With BEEF-vdW, we obtain for Zr2NbRh2 (space group Immm) (on the lattice of Zr2NbCo2) a D(E) averaged from about 0.2 eV below to about 0.2 eV above EF of 0.861 states/eV per atom.

Experimentally, unstrained Ga0.5In0.5As (alloy, F-43m) has a band gap of 0.75 eV. With r2SCAN, we obtain for InGaAs2 (space group P3m1) (on the lattice of InGaP2) a theoretical minimum vertical band gap of 0.573 eV.

In the lab, unstrained ZnTe (F-43m) shows a volume of 28.22 Å³/atom (diffraction). With PBEsol, we obtain for ZnTe (space group P6₄22) ((101̄0) plane strained biaxially by -2%) a mean atomic volume of 24.5 Å³/atom.

Calculations on MnFeCo₄Ga₂ (space group P4/mmm) with MACE-MPA-0 (machine-learned potential) yield a shear modulus (VRH average) of 92.07 GPa, a Hill-averaged Young's modulus of 238.2 GPa, an elastic stiffness constant C11 of 355.1 GPa, an elastic stiffness constant C12 of 57.67 GPa, an elastic stiffness constant C13 of 163.2 GPa and an elastic stiffness constant C33 of 251.4 GPa.

Experiment gives unstrained Mg2SiO4 (forsterite, olivine, Pnma) a band gap of 8.8 eV (approximate). Calculations on Mg₂SiO₄ (space group P3̄m1) (-2.4% biaxial (0001) strain at constant perpendicular cell length) with r²SCANh yield a theoretical electronic band gap of 6.83 eV.

With vdW-DF2, we obtain for CoTeBr (space group P3m1) (at the lattice parameters of RhTeBr) a compression modulus of 18 GPa.

With WC, we obtain for RuPdGe₂Si₂ (space group R3̄m) a D(E) averaged from about 0.2 eV below to about 0.2 eV above EF of 0.430 states/eV per atom.

Calculations on Ti3Si (space group Fm-3m) with HSEsol yield a theoretical electronic band gap of 0.00 eV.

Calculations on CoIr₂Pd₂ (space group I4/mmm) with MACE-MPA-0 (machine-learned potential) yield a compression modulus of 246 GPa.

Experiment gives unstrained SiO2 (P42/mnm) an optical gap of 8.75 eV (single crystal, 290 K, optical absorption threshold). Calculations on SiO₂ (space group P6₂22) (+1.6% strain applied along the [0001] axis) with PBEsol yield a theoretical minimum vertical band gap of 5.716 eV.

Calculations on CaSiSeO₆ (space group P312) with PBEsol yield a static dielectric constant of 9.7.

Calculations on V₆NO (space group R3̄) (at the lattice parameters of Ti₆NO) with HSE06 yield a D(E) averaged from about 0.2 eV below to about 0.2 eV above EF of 0.508 states/eV per atom.

With AM05, we obtain for Sc₆RuSe₂ (space group P6̄2m) a D(E) averaged from about 0.2 eV below to about 0.2 eV above EF of 1.002 states/eV per atom.

Calculations on LiZrRhGe (space group F4̄3m) with TASK yield a theoretical electronic band gap of 1.98 eV.

Calculations on IrRu₃ (space group C2/m) with vdW-DF-C09 yield a mean atomic volume of 13.7 Å³/atom.

Calculations on NaSeO4 (space group P-1) with MACE-MPA-0 (machine-learned potential) yield a lowest zone-centre optic mode frequency (negative when imaginary) of 77.06 cm⁻¹.